[r²SCAN] tetragonal Ni2Pt2Co2RuMn (space group P4/mmm), -3.6% equibiaxial strain in (001): net magnetization = 1.31 μB per atom
[PBEsol] tetragonal intermetallic CoAgCu6 (space group P4/mmm), -2% equibiaxial strain in (001): net magnetization = 0.15 μB per atom
[TASK] rhombohedral chromium silicon telluride (space group R-3): net magnetization = 0.60 μB per atom; vs observed: saturation moment per atom 0.56 μB (single crystal, 2 K, vibrating sample magnetometry)
[r²SCAN] Co5Ge2Si3 (space group P4/mmm): net magnetization = 0.42 μB per atom
[PBE] orthorhombic intermetallic LaReFe9Co2 (space group Imm2): net magnetization = 1.64 μB per atom
[LDA] orthorhombic FeAgSnSb (iron silver tin antimonide) (space group Pmn2_1): net magnetization = 0.51 μB per atom
[r²SCAN] monoclinic Y2CoTiO6 (yttrium cobalt titanium oxide) (space group P2_1/c): net magnetization = 0.00 μB per atom
[rSCAN] orthorhombic intermetallic CoFe (space group Cmmm), under uniaxial strain of +0.75% in the [001] direction: net magnetization = 2.29 μB per atom; vs observed: unstrained CoFe (ordered CsCl type, Pm-3m): saturation moment per atom 2.5 μB (298 K, atomically ordered, approximate value)
[PBE] tetragonal intermetallic Fe2Co3Pd3 (space group P4mm), lattice parameters set to Fe2Co3Ni3 values: net magnetization = 1.33 μB per atom
[LDA] trigonal SnReSe4 (tin rhenium selenide) (space group P3m1): net magnetization = 0.12 μB per atom
[AM05] cubic Cu3O4 (copper oxide) (space group Fd-3m): net magnetization = 0.00 μB per atom
[r²SCAN] monoclinic Ca2CrNbO6 (calcium chromium niobium oxide) (space group P2_1/m): net magnetization = 0.00 μB per atom
[PBEsol] cubic KNaVF6 (potassium sodium vanadium fluoride) (space group F-43m), +2% equibiaxial strain in (001): net magnetization = 0.11 μB per atom
[r²SCAN] triclinic BaCa2V6O15 (barium calcium vanadium oxide) (space group P1): net magnetization = 0.00 μB per atom
[PBEsol] tetragonal intermetallic Fe7IrMnNi5 (space group P4mm) (remark: doubtful): net magnetization = 1.20 μB per atom
[PBEsol] cubic HfCr3N4 (hafnium chromium nitride) (space group Pm-3m) (remark: not the ground state): net magnetization = 1.01 μB per atom
[AM05] HFeSe2 (space group Cmcm): net magnetization = 0.16 μB per atom
[r²SCAN] trigonal Mn2Sb2Te5 (space group P-3m1), +4.5% [1-100]/[0001] shear strain: net magnetization = 1.11 μB per atom
[TPSS] L11 CuNi (remark: doubtful): net magnetization = 0.08 μB per atom
[LDA] monoclinic MoVSe4 (molybdenum vanadium selenide) (space group Pc): net magnetization = 0.17 μB per atom
[PBEsol] Co3Zn2O8 (space group P63mc), -0.5% biaxial strain in the (0001) plane: net magnetization = 0.23 μB per atom
[r²SCAN] Heusler FeCo2In (space group Fm-3m), at 6 GPa: net magnetization = 1.34 μB per atom
[PBEsol] T′-CuEu2O4: net magnetization = 1.69 μB per atom
[PBEsol] MnGa2PbO6 (space group P-6m2): net magnetization = 0.39 μB per atom